Calculated properties

When V7(PO4)6 in P-1 is calculated with HSE06, the theoretical E_g is 0.1 eV. When CuV2O6(101) surface in P-1 is calculated with r2SCAN+U, the specific surface energy is 0.5 J m⁻². We ran r2SCAN+rVV10 on FeCo4Al in P3m1 and found that its heat of formation is -0.2 eV per atom. We ran r²SCAN on P2Te2O9 in Cc and found that its bulk modulus B is 60 GPa. When Cu4AuAl in C2/m is calculated with r²SCAN, the heat of formation is -0.1 eV per atom. We ran Ziman's formula (on r2SCAN's electron-phonon coupling, with PBEsol's spin-orbit correction) on BaPtZn2 in Cmcm and found that its temperature coefficient of the phonon-limited resistivity at 300 K (r2SCAN, with any spin-orbit correction) is 0.344 % per K. We ran r2SCAN, from the optical spectrum on Y3Cu2Ga7 in Cmmm and found that its ħω_p (Drude) is 4.63 eV. We ran HSE06 on SrNb8O14 in Pbam and found that its theoretical minimum direct energy gap is 0.92 eV. We ran r2SCAN+rVV10 on Ga4Bi3As in I-42m (remark: without scattering by electrons; metallic, and in good metals electrons carry most of the heat; the lattice part leaves out scattering by electrons, so may be too high) and found that its aa component of the lattice thermal conductivity tensor at 300 K (BTE with r2SCAN force constants) is 11.07 W/mK, its b-axis κ_l at T = 300 K obtained by solving the BTE with the r²SCAN functional is 11.07 W/mK, its lattice thermal conductivity along [001] at 300 K obtained by solving the BTE with r2SCAN force constants is 8.74 W/mK, its average lattice thermal conductivity κ_L at 300 K without isotope scattering (Boltzmann transport equation, r2SCAN) is 10.34 W/mK and its phonon thermal conductivity κ_ph in the direction where it is highest, from the Boltzmann equation with r2SCAN at 300 K is 11.07 W/mK. When MgFe2O4 in Fd-3m is calculated with r²SCAN, the density is 4.41 g/cm³, the formation energy ΔE_cp relative to the most competing phases is 77 meV atom⁻¹ and the cohesive energy E_c is 5.20 eV per atom. Experiment gives MgFe2O4 (Fd-3m) a density of 4.5 g/cm³ (cubic). We ran r2SCAN+rVV10 on CdP2 in I4122 and found that its theoretical E_g is 1.0 eV. When CdP2 (P43212) is measured, the band gap is 2.02 eV (single crystal, 293 K). When YTaB4 in P6/mmm is calculated with r²SCAN, the volume per atom is 10 Å^3/atom. We ran r²SCAN on the (-112) surface of Hf3TiO8 in P-1 and found that its specific surface energy is 1.1 J m⁻². When CaPt in Cmcm is calculated with r²SCAN, the magnetic moment per atom is 0.0 μ_B/atom. We ran HSE06, on the structure from r2SCAN, of the electrons alone, at long wavelengths on SrCa(O2)2 in C2 and found that its birefringence at the HSE06 level is 0.145 and its HSE06 refractive index is 1.714. When CoNbO4 in C2/m is calculated with HSE06, the ω_max(Γ) in HSE06 without LO-TO splitting is 958 cm^-1, the maximum IR mode intensity calculated with HSE06 is 1968 km/mol per formula unit, the volume-normalized sum of all IR mode intensities calculated with HSE06 is 99.28 km/mol per Å³, the fraction of the total IR intensity in the strongest line (HSE06) is 28 % and the position of the strongest IR peak (HSE06) is 510 cm^-1.